First-principles data

DD-RSH-CAM run on H₅NCl₂ (space group Imm2), under +1.8% shear between [010] and [001] finished: calculated smallest direct gap = 9.167 eV
LDA run on Hf2MoSe3Te3 (space group P3m1) finished: energy of formation = -0.83 eV per atom
r²SCAN run on Pt2P (space group I4/mcm), on the lattice of Ni2P finished: mean distance to the nearest neighbour = 2.299 Å, mean distance from the Pt site to its 4 nearest neighbours = 2.299 Å
HSE06+D3(BJ) run on C₁₀H₆Br₂CuI₄N₂ (space group P1̄) finished: largest spin moment on one atom = 0.613 μB
GLLB-SC run on CuCNS (space group P63mc), -1.6% uniaxial strain along [1-100] finished: hole mass (harmonic mean over directions) = 0.723 m_e
TPSS run on WAs (space group I41md) finished: volume = 16.2 Å³ per atom
r2SCAN+D3(BJ) run on SnGeS₂Se₂ (space group Cm), (100) biaxial strain, ε = +1% finished: hole mass (harmonic mean over directions) = 0.581 m_e, energy relative to the unstrained cell = 2.175 meV/atom, mean in-plane stress, positive in tension = 1.565 GPa
PBEsol run on Au₂CuSn₄ (space group C2/m), under 1.5 GPa pressure finished: density of states within about 0.2 eV of the Fermi level = 0.323 states/eV per atom
WC run on Sr₂SH₂ (space group P3̄m1) finished: mean electron mass = 0.59 electron masses
r²SCAN run on BaSrGa₆AlIn (space group Imm2), (010) biaxial strain, ε = +1% (remark: doubtful) finished: density of states within about 0.4 eV of the Fermi level = 0.285 states/eV per atom, energy relative to the unstrained cell = 1.209 meV/atom
optB86b-vdW run on CaGeAs2 (space group I-42d) (remark: doubtful: the gap is so narrow that the bands may be inverted) finished: hole mass (harmonic mean over directions) = 0.195 m_e
SCAN run on Mn₃Se₄ (space group P6₃/m), spins antiparallel between neighbouring (0001) planes finished: density of states within about 0.4 eV of the Fermi level = 0.457 states/eV per atom, largest spin moment on one atom = 4.034 μB
BEEF-vdW run on PtAu₃Pd₃Al (space group C2/c) finished: density of states within about 0.4 eV of the Fermi level = 0.416 states/eV per atom
DSH run on ScBiO4 (space group Cmmm), at 4 GPa finished: calculated band gap = 3.00 eV
PBEsol run on Sr₂Pt₄AgP₃ (space group P4̄m2) finished: energy of formation = -0.73 eV per atom
optB88-vdW run on PbWO₃ (space group Cmmm) finished: density of states within about 0.4 eV of the Fermi level = 0.415 states/eV per atom
r²SCAN run on CrSn2O6 (space group P42/mnm), -2.4% uniaxial strain along [110], other dimensions held finished: largest spin moment on one atom = 2.073 μB, median energy of the optical transitions = 5.119 eV, energy relative to the unstrained cell = 10.29 meV/atom, uniaxial stress, positive in tension = -11.97 GPa
PBEsol run on LaHfAgN (space group Cmcm) finished: volume = 18.6 Å³ per atom
rev-vdW-DF2 run on H2NiO2 (space group C2/m) finished: volume = 7.6 Å³ per atom [measured: H2NiO2 (P-3m1): volume = 7.80 Å³/atom (293 K, diffraction)]
PBEsol run on MoPtAgAl (space group F-43m) (remark: doubtful: the cell is unstable against strain in DFT) finished: elastic constant C11 = 178.2 GPa, elastic constant C12 = 193.2 GPa, elastic constant C44 = 92.54 GPa
HSE06 run on Pd₆SbTe₂ (space group I4mm), (001) biaxial strain, ε = -1% finished: volume = 18.9 Å³ per atom
PBEsol run on Gd2O3 (space group P63/mmc) finished: volume = 15.6 Å³ per atom [measured: Gd2O3 (Ia-3): volume = 15.70 Å³/atom (diffraction)]
PBEsol run on CrPt2Al (space group P4/mmm) finished: bulk modulus = 202 GPa
HSE03 run on Ca₂Al₂Te₅ (space group P3̄m1), (0001) biaxial strain, ε = +1.6% finished: calculated smallest direct gap = 0.776 eV
PET-MAD-S 1.6 (machine-learned potential) run on Ti₂PbN (space group R3̄m) finished: energy of formation = -1.05 eV per atom
r²SCAN run on Lu₂SSe₂ (space group Immm), +2% [001] uniaxial strain, lateral dimensions fixed finished: mean distance to the nearest neighbour = 2.748 Å, shortest distance from Lu to its first shell of neighbours = 2.720 Å, longest distance from Lu to its first shell of neighbours = 2.802 Å
TM run on iron hemiboride (space group I4/mcm), (001) biaxial strain, ε = -2.4% finished: density of states within about 0.2 eV of the Fermi level = 0.676 states/eV per atom, spin polarisation near the Fermi level = -20.65 %, largest spin moment on one atom = 1.831 μB [measured: unstrained Fe2B (tetragonal CuAl2-type, I4/mcm): ordered moment = 1.9 μB (for Fe)]
PBEsol run on Ga₂GeO (space group I4̄2d), at the lattice parameters of Al₂GeO (remark: doubtful: the average over energy may be far from the value at the Fermi level itself, and can even change the other way) finished: density of states within about 0.2 eV of the Fermi level = 0.055 states/eV per atom
r²SCAN run on In₂SnGeGa₂Se₆ (space group Amm2) finished: density of states within about 0.4 eV of the Fermi level = 0.343 states/eV per atom
LAK run on V₃Nb₃Ge₂Si (space group P6̄2m), ferromagnetic configuration (remark: doubtful: it includes the strain energy of another functional's geometry) finished: energy of formation = -0.57 eV per atom
PET-OMat-S (machine-learned potential) run on HfTaNb2O8 (space group C2/m) finished: bulk modulus = 206 GPa
SCAN+rVV10 run on Ru3Al2Si (space group Cmmm), +4.5% biaxial strain in the (100) plane finished: volume = 13.4 Å³ per atom